ordered ZnIn$_{0.75}$Ga$_{0.25}$AsTe(40$\bar{3}$) surface (P1, No. 1) / r2SCAN+rVV10 / γ$_{surf}$: 0.58 J m⁻²
Ti$_{3}$SiN$_{2}$(10$\bar{1}$0) surface (P6$_{3}$/mmc, No. 194) / r2SCAN / γ$_{surf}$: 1.63 J m⁻²
Be$_{3}$Cu(111) surface (P$\bar{4}$m2, No. 115) / r2SCAN / electron work function: 4.54 eV
Th2O2Se (P-3m1), (10-14) surface / r2SCAN / electron work function: 2.14 eV
Ba3Sc2Te2O12 (P-6m2) / r2SCAN / density: 5.35 g/cc / crystal binding energy relative to isolated atoms: 5.26 eV/atom
Al$_{19}$Cu$_{6}$Se$_{32}$ (Cm, No. 8) / r2SCAN / mean atomic volume: 23.5 Å³ per atom
NbLaO$_{3}$(101) surface (Pnma, No. 62) / r2SCAN / γ$_{surf}$: 1.12 J m⁻²
W7PoO24 (P1) / HSE06 / mean atomic volume: 13.6 Å³ per atom
Cs$_{2}$BeAlTiO$_{8}$As (Pc, No. 7) / r2SCAN / enthalpy of formation: -2.56 eV/atom
trimagnesium dinitride (Mg$_{3}$N$_{2}$) (Amm2, No. 38) / r2SCAN / mean atomic volume: 14.2 Å³ per atom
SnCa$_{4}$As$_{4}$ (P$\bar{4}$2$_{1}$c, No. 114) / r2SCANh / total magnetic moment per atom: 0.00 Bohr magnetons per atom
WCaNa$_{4}$N$_{4}$ (Cm, No. 8) / the study of doping limits (r2SCAN, against HSE06's band edges) / n-type doping limit below the CBM: 0.30 eV
Gd3CuO6 (P-1), (1-10) surface / r2SCAN / ionisation energy: 5.83 eV
TeSO$_{6}$ (P$\bar{1}$, No. 2) / r2SCAN / density: 3.93 g/cc / crystal binding energy relative to isolated atoms: 3.78 eV/atom
KBa$_{2}$YC$_{4}$N$_{8}$ (P422, No. 89) / PBEsol ΔSCF, scaled to measurement / estimated position of the lowest-energy 4f–5d absorption of trivalent cerium: 2.54 eV
AlLi$_{3}$Sb$_{2}$ (Cmce, No. 64) / r2SCAN+rVV10 / mean atomic volume: 22.4 Å³ per atom
MoW$_{2}$Ta (Fm$\bar{3}$m, No. 225) / r2SCAN / enthalpy of formation: -0.07 eV/atom
PtBaRa (F$\bar{4}$3m, No. 216) / r2SCAN+rVV10 / enthalpy of formation: -0.60 eV/atom
CoY (R$\bar{3}$m, No. 166) / r2SCAN / shear modulus of elasticity: 26 GPa / Young's modulus: 68 GPa
carborundum (SiC) (Pnnm, No. 58), (901) face / r2SCAN / γ$_{surf}$: 2.77 J m⁻²; vs measured: SiC (phase not stated): mean surface energy 2.8 J/m² (ceramic)
ordered Mg$_{0.5}$Zn$_{0.5}$Se$_{0.5}$S$_{0.5}$ (P3m1, No. 156) / r2SCAN / total magnetic moment per atom: 0.00 Bohr magnetons per atom
Li$_{2}$Sr$_{4}$O$_{10}$ (P2$_{1}$/c, No. 14) / r2SCAN / density: 4.10 g/cc / E$_{compound}$ − E$_{competing}$ phases: 30 meV per atom / crystal binding energy relative to isolated atoms: 4.35 eV/atom
BiLa$_{3}$O$_{4}$Se$_{3}$ (Amm2, No. 38) / r2SCAN / E$_{b}$ (hydrogenic donor): 6.4 meV / donor Bohr radius: 24.5 Å / effective static dielectric constant seen by a point charge: 43.9
Dy2NiSn6 (Cmmm) / r2SCAN / bulk modulus: 70 GPa